Simulation summary

rev-vdW-DF2 gives the lead telluride PbTe (P6₃mc, no. 186) an atomic volume of 36.8 A^3/atom. Experimentally, PbTe (Fm-3m) has a volume of 33.73 Å³/atom (diffraction).
r2SCAN meta-GGA predicts that InCuO (P21/m) (at 4.5 GPa) has an atomic volume of 15.7 A^3/atom.
r2SCAN meta-GGA predicts that the Ti-Nb-Al-Co compound Ti₃NbAlCo (Amm2, no. 38) has a density ρ of 5.674 g/cm³, a mean nearest-neighbour distance of 2.682 Å, a cell parameter a of 6.180 Å, a b-axis length of 4.528 Å, a cell length c of 13.49 Å and an avg. 1NN shell distance (Nb site) of 2.838 Å.
DFT-LDA predicts that the ruthenium silver phosphide RuAgP (F4̄3m, no. 216) has a ΔE_f of 0.04 eV/atom.
DFT (PBEsol) predicts that MnRh2Al4 (R-3m) has a ΔE_f of -0.70 eV/atom.
r2SCAN meta-GGA predicts that the Pt-Ni-Al compound PtNiAl₂ (I4̄m2, no. 119) has a ΔE_f of -0.82 eV/atom.
MACE-MPA-0 (machine-learned potential) predicts that the Sm-Cu-In compound Sm₂Cu₂In (Cmmm, no. 65) has a compression modulus of 59 GPa.
r2SCAN meta-GGA predicts that Sn2TiO4 (P42/mbc) (+3% biaxial strain in the (001) plane) has an out-of-plane strain normal to (001) of -1.011 %.